With r²SCAN, we obtain for HoRhGe2 (Immm) an E_form of -0.89 eV per atom.

With r²SCAN, we obtain for BaPbFeNbO6 (Pmn21) an E_form of -2.40 eV per atom.

Calculations on NaNiGa2Al4 (P4/mmm) with r²SCAN yield an E_form of -0.28 eV per atom.

With r2SCAN+rVV10, we obtain for Pb4Bi2Te (R-3m) an E_form of -0.11 eV per atom.

Measurements on CeO2 (Fm-3m) find a formation enthalpy of -1090 kJ/mol (powder, calorimetry). Calculations on ceria (CeO2) with HSE yield an E_form of -3.47 eV per atom.

With r²SCAN, we obtain for Ba4YBi2SbO12 (P4/mmm) an E_form of -2.45 eV per atom.

With HSE06+D3, we obtain for Ca2TeBr2 (R3m) an E_form of -2.11 eV per atom.

With r²SCAN, we obtain for Na2NiHfO4 (P2/m) an E_form of -2.39 eV per atom.

Calculations on Mn2FeN3 (I4/mmm) with r²SCAN yield an E_form of -0.36 eV per atom.

Calculations on CdIn2HfN4 (I-42m) with r²SCAN yield an E_form of -0.48 eV per atom.

With r²SCAN, we obtain for KCu2Au3 (P6/mmm) an E_form of -0.15 eV per atom.

Calculations on Sn4Bi (R-3m) with r²SCAN yield an E_form of 0.12 eV per atom.

With r²SCAN, we obtain for NaGeB6 (Cmcm) an E_form of -0.01 eV per atom.

Calculations on Ac2Ag3Al5 (P4mm) with GGA-PBEsol yield an E_form of -0.37 eV per atom.

With r2SCANh, we obtain for KLiHfO3 (Cmcm) an E_form of -2.81 eV per atom.

In experiments on InSe (R3m), the formation enthalpy is -118 kJ/mol (rhombohedral, 298 K). With HSE06+D3, we obtain for InSe (indium monoselenide) (R3m) an E_form of -0.60 eV per atom.

Calculations on Pb2TiO6 (P42/mnm) with r2SCAN+U yield an E_form of -1.77 eV per atom.

With r²SCAN, we obtain for Ru2SiS4 (Fd-3m) an E_form of -0.41 eV per atom.

With r²SCAN, we obtain for Ru7Pd5As36 (P-3) an E_form of -0.32 eV per atom.

Calculations on LuHfInN (P63mc) with GGA-PBEsol yield an E_form of -1.17 eV per atom.

Experimentally, YAs (NaCl structure, Fm-3m) has a formation enthalpy of -1.68 eV/atom. With r²SCAN, we obtain for YAs (yttrium arsenide) (P63/mmc) an E_form of -1.76 eV per atom.

Calculations on IrAsSe (Pca21) (spin-paired calculation) with r2SCAN+rVV10 yield an E_form of -0.63 eV per atom.

With r²SCAN, we obtain for FeGe (iron germanide) (Pnma) an E_form of 0.06 eV per atom.

Calculations on TiFe2BeSi2 (C2/m) with r²SCAN yield an E_form of -0.25 eV per atom.